{"compound": "Sn3Si2GeS12", "space_group": "P2", "system": "at 2.5 GPa", "method": "DFT-PBE", "calculated E_g^dir [eV]": 1.524}
{"compound": "AlB₃N₂As₂", "space_group": "Pmm2, #25", "system": "at 4 GPa", "method": "DFT-r2SCAN", "remark": "doubtful", "direction-averaged hole mass m_h (harmonic mean) [m_e]": 0.383}
{"compound": "WMoO₆ (tungsten molybdenum oxide)", "space_group": "Cmm2, #35", "system": "uniaxial ε_[100] = +2%, ε_⊥ = 0", "method": "DFT-PBE", "calculated E_g^dir [eV]": 1.330}
{"compound": "SrB₆ (strontium boride)", "space_group": "Pm-3m, #221", "method": "DFT-PBEsol", "min. optical phonon freq. at Γ (imag. as negative) [cm⁻¹]": 160.1}
{"compound": "Ta₄WC₅ (tantalum tungsten carbide)", "space_group": "I4/m, #87", "system": "uniaxial [001] strain of +3%", "method": "DFT-PBE", "density of states N(E) averaged over approximately E_F ± 0.2 eV [states/eV per atom]": 0.363, "stress along the uniaxial loading direction (positive for tension) [GPa]": 15.70}
{"compound": "orthorhombic ZnSb", "system": "uniaxial [100] strain of -2%", "method": "DFT-r2SCAN", "remark": "without LO-TO splitting", "top zone-centre optical mode [cm⁻¹]": 197, "measured": "unstrained ZnSb (orthorhombic, Pbca): highest zone-centre phonon = 195 cm⁻¹ (single crystal, infrared reflectivity)"}
{"compound": "Pt₂GeSi₂", "space_group": "I4/mmm, #139", "method": "MACE-MPA-0 (machine-learned potential)", "remark": "doubtful: it relaxed to a cell whose proportions differ from the given one's by over 8%", "elastic stiffness constant C11 [GPa]": 135.3, "elastic stiffness constant C12 [GPa]": 115.4, "elastic stiffness constant C13 [GPa]": 119.4, "elastic stiffness constant C33 [GPa]": 188.8, "elastic stiffness constant C44 [GPa]": 17.53}
{"compound": "PbHgSeTe", "space_group": "P3m1, #156", "method": "DFT (LDA)", "a-axis length [Å]": 4.316, "unit-cell parameter c [Å]": 8.520, "mass density [g/cc]": 7.422, "average nearest-neighbor distance [Å]": 2.772}
{"compound": "LaCu₂ intermetallic", "space_group": "P6/mmm, #191", "method": "DFT (LDA)", "density of states N(E) averaged over approximately E_F ± 0.2 eV [states/eV per atom]": 0.568, "mean magnitude of the group velocity on the Fermi surface [10⁵ m/s]": 5.754}
{"compound": "TiYAl2O6", "space_group": "P-3m1", "method": "SevenNet-0 (machine-learned potential)", "bulk elastic modulus [GPa]": 179}
{"compound": "wurtzite BP", "space_group": "P6₃mc, #186", "system": "(0001)-plane biaxial strain: +1%", "method": "DFT-PBE", "cell volume per atom [Å³ per atom]": 12.0, "measured": "unstrained BP (F-43m): volume = 11.77 Å³/atom (diffraction)"}
{"compound": "Al₈C₃Ge₃", "space_group": "C2/m, #12", "method": "DFT-PBEsol", "density of states N(E) averaged over approximately E_F ± 0.4 eV [states/eV per atom]": 0.223}
{"compound": "RuIr₂VO₈ (ruthenium iridium vanadium oxide)", "space_group": "Cmm2, #35", "method": "DFT-PBE", "calculated E_gap [eV]": 0.00}
{"compound": "FeCo₂NiB₂ (iron cobalt nickel boride)", "space_group": "Fmm2, #42", "system": "(100)-plane biaxial strain: -1%", "method": "DFT-PBEsol", "calculated E_gap [eV]": 0.00}
{"compound": "HfZrPdPtSi₂", "space_group": "Pmc2₁, #26", "system": "(010)-plane biaxial strain: +1.6%", "method": "CHGNet 0.3.0 (machine-learned potential)", "cell volume per atom [Å³ per atom]": 16.6}
{"compound": "Ta₃Nb₃CN₅", "space_group": "Cm, #8", "system": "(001)-plane biaxial strain: -0.8%", "method": "DFT-PBEsol", "cell volume per atom [Å³ per atom]": 10.4}